Calculated properties

compound	space group	case	method	cell volume per atom [A^3/atom]	measured
strontium gold oxide SrAuO₂	C2/m	-1.5% uniaxial strain along [010]	PET-OMAD-S (machine-learned potential)	15.3	-
wurtzite ZnS	-	started as wurtzite	Stillinger-Weber (force field)	19.7	volume = 19.81 Å³/atom (diffraction)
Y₃ZnGa₂ intermetallic	I4/mmm	-1.5% biaxial strain in the (001) plane	SevenNet-0 (machine-learned potential)	22.9	-
Mn₂NiIn₃ intermetallic	P4/mmm	+2% biaxial strain in the (110) plane	SevenNet-0 (machine-learned potential)	17.6	-